{"compound": "chalcopyrite AgGaS2", "space_group": "I-42d", "measured": "volume 21.15 Å³/atom (diffraction)", "method": "DFT (LDA)", "volume [Å³ per atom]": 20.3}
{"compound": "Nb-Ir-Pt compound Nb2Ir3Pt3", "space_group": "Fmmm, No. 69", "method": "MACE-MPA-0 (machine-learned potential)", "volume [Å³ per atom]": 15.5}
{"compound": "ReB2-type ruthenium diboride", "system": "+2% [0001] uniaxial strain", "measured": "unstrained RuB2 (Pmmn): volume 8.97 Å³/atom (diffraction)", "method": "DFT-PBEsol", "volume [Å³ per atom]": 8.8}
{"compound": "HgGe2Sn2Te5", "space_group": "Imm2, No. 44", "method": "DFT (LDA)", "volume [Å³ per atom]": 27.6}